monoclinic NaNpGeO$_5$ [C2/c], 237Np Mössbauer spectroscopy / r2SCAN meta-GGA / isomer shift against NpAl2 (Np) -38 mm/s
orthorhombic Cu$_2$SnO$_3$ [Imm2] / r2SCAN meta-GGA / permittivity at 633 nm (ε1) 2.4 / permittivity at 633 nm (ε2) 4.5
weberite-type Gd$_3$NbO$_7$ [Cmcm] / r²SCAN shifted to the HSE06 gap / refractive index at 589 nm (along a) 2.18 / refractive index at 589 nm (along b) 2.16 / refractive index at 589 nm (along c) 2.10
tetragonal NdB$_2$C$_2$ [P4/mbm] / r2SCAN meta-GGA / shear modulus 129 GPa / Young's modulus 311 GPa / Poisson ratio 0.21 / density 5.68 g/cm³ / hydrostatic bulk modulus 160 GPa / universal anisotropy index 0.71
tetragonal Sr$_2$Pd$_3$InGe$_4$ [P$\bar{4}$m2] / r2SCAN meta-GGA / resistivity times mean free path along worst axis 25.1 ×10⁻¹⁶ Ω m²
hexagonal LiTl$_3$Mo$_2$O$_8$ [P6$_3$mc] / r2SCAN meta-GGA / electrons per atom (filled shells, O 2p) 4.8 / band centre from the valence band top (filled shells, O 2p) -2.11 eV
monoclinic C$_7$H$_8$N$_4$S [P2$_1$] / r²SCAN+rVV10 / elastic constant (C46) -1.3 GPa
Ba3PbFe2O9 [P-3m1] / r²SCAN+U / electrons per atom (filled shells, Ba 5p) 5.9 / band centre from the Fermi level (filled shells, Ba 5p) -10.29 eV / electrons per atom (filled shells, Pb 6s) 0.8 / band centre from the Fermi level (filled shells, Pb 6s) -7.70 eV / electrons per atom (filled shells, Pb 6p) 0.9 / band centre from the Fermi level (filled shells, Pb 6p) -4.03 eV
orthorhombic SbPO$_4$ [Cmcm] / r2SCAN meta-GGA / energy of formation -1.97 eV per atom
monoclinic Ca$_2$LaIrO$_6$ [P2$_1$/c] / r2SCAN meta-GGA / plasma frequency 0.21 eV / rms Fermi velocity 0.86 ×10⁵ m/s / lowest plasma frequency 0.14 eV / highest plasma frequency 0.25 eV / resistivity times mean free path along best axis 827 ×10⁻¹⁶ Ω m² / spin polarisation of current -100 %
HfTiCSb [P-3m1] / r2SCAN meta-GGA / absorption of a small sphere in water (400 to 700 nm) 17 μm²/μm³ / absorption of a small sphere in water (700 to 1350 nm) 5.2 μm²/μm³
MoPd [Pmma] / r2SCAN meta-GGA / bulk modulus 247 GPa
monoclinic La$_6$IrSe$_5$ [C2/m] / r²SCAN+rVV10 / site moments (Ir) -0.05 μB
MgMnO4 [C2221] / r²SCAN+U / reflectance (450 nm) 17 % / reflectance (550 nm) 20 % / reflectance (633 nm) 21 % / reflectance (650 nm) 20 %
Co2IrNb4Se12 [C2/m] / r²SCAN+rVV10 / band centre from the Fermi level (filled shells, Se 4p) -3.27 eV
hexagonal NaTaO$_2$ [P6$_3$/mmc] / r²SCAN shifted to the HSE06 gap / refractive index at long wavelengths 2.59 / electronic permittivity 6.70 / refractive index at 589 nm 2.86 / birefringence at long wavelengths 0.823 / birefringence at 589 nm 1.129 / onset of direct absorption at 1 per μm 2.59 eV
hexagonal RbSc(SeO$_3$)$_2$ [P6$_3$mc] / GW (G0W0 from r²SCAN) / calculated band gap 7.34 eV [observed: optical gap = 4.9 eV (298 K, UV-vis diffuse reflectance)]
tetragonal WPd$_2$Au [P4/mmm] / r2SCAN meta-GGA / permittivity at 633 nm (ε1) -7.0 / permittivity at 633 nm (ε2) 20
monoclinic Sr$_3$MgRu$_2$O$_9$ [P2$_1$/c] / r2SCAN meta-GGA / nearest neighbours (Ru–O) 1.89 Å / nearest neighbours (Mg–O) 2.04 Å / nearest neighbours (Sr–O) 2.56 Å
triclinic Ag$_2$PdRuF$_8$ [P$\bar{1}$] / r2SCAN meta-GGA / elastic constant (C44) 12.1 GPa / elastic constant (C55) 10.3 GPa / elastic constant (C66) 24.4 GPa / elastic constant (C14) 0.6 GPa / elastic constant (C15) -2.4 GPa / elastic constant (C16) -3.0 GPa
cubic NaCu$_3$TiTe$_4$ [P$\bar{4}$3m] / r²SCAN+rVV10 / mean Bader basin volume (Na) 9.6 Å³ / mean Bader basin volume (Cu) 17.8 Å³ / mean Bader basin volume (Ti) 11.3 Å³ / mean Bader basin volume (Te) 41.5 Å³
monoclinic PdTeO$_4$ [P2$_1$/c] / r2SCAN meta-GGA / elastic constant (C44) 108 GPa / elastic constant (C55) 85.4 GPa / elastic constant (C66) 111 GPa / elastic constant (C15) 26.6 GPa / elastic constant (C25) -21.7 GPa / elastic constant (C35) 37.4 GPa
monoclinic Sr$_3$InGa$_3$ [C2/m] / r2SCAN meta-GGA / bulk modulus 37 GPa
tetragonal PuCoBC [P4/nmm] / r2SCAN meta-GGA / volume 11.8 Å³ per atom
CrTiO3 [P1] / r²SCAN+U / largest spin moment within a sphere 2.44 μB
orthorhombic NbWMo$_2$ [Immm] / r2SCAN meta-GGA / width of hyperbolic range 0.00 eV / mean interband ε2 from 800 to 2500 nm 33
monoclinic Fe$_2$Ni$_3$Ir$_5$ [C2/m] / r2SCAN meta-GGA / net moment 0.00 μB per atom
NiTiO3 [R3c] / r²SCAN+U / energy of formation -2.47 eV per atom [observed: NiTiO3 (R-3): formation enthalpy = -1202.4 kJ/mol, or -2.4924 eV/atom (298 K)]
rhombohedral K$_8$OI$_3$Br$_3$ [R$\bar{3}$m] / r²SCAN+rVV10 / electron density of states mass 0.47 m_e / effective density of conduction states at 300 K 8e+18 per cm³ / distance to the next conduction band 1.05 eV / hole density of states mass 23 m_e / effective density of valence states at 300 K 2.9e+21 per cm³ / distance to the next valence band 0.00 eV
KNiPuS3 [Cmcm] / r2SCAN meta-GGA / field gradient Vzz (K) -0.50 ×10²¹ V/m² / field gradient's asymmetry (K) 0.48 / quadrupole coupling size (K) 0.723 MHz / highest NQR line (K) 0.375 MHz / field gradient Vzz (Ni) -11.0 ×10²¹ V/m² / field gradient's asymmetry (Ni) 0.33
K4MgNp3O12 [Im-3m] / r²SCAN+U / nearest neighbours (Np–O) 1.96 Å / nearest neighbours (Mg–O) 2.24 Å / nearest neighbours (K–O) 2.97 Å
Fe2Cr3O12 [P-1] / r²SCAN+U / mean Bader basin volume (Fe) 7.6 Å³ / mean Bader basin volume (Cr) 7.2 Å³ / mean Bader basin volume (O) 15.7 Å³